[PBEsol on r2SCAN geometries] titanium disilicide (TiSi2) (Cmcm): formation enthalpy = -0.67 eV per atom; vs measured: TiSi2 (Fddd): formation enthalpy -170 kJ/mol (by high-temperature calorimetry)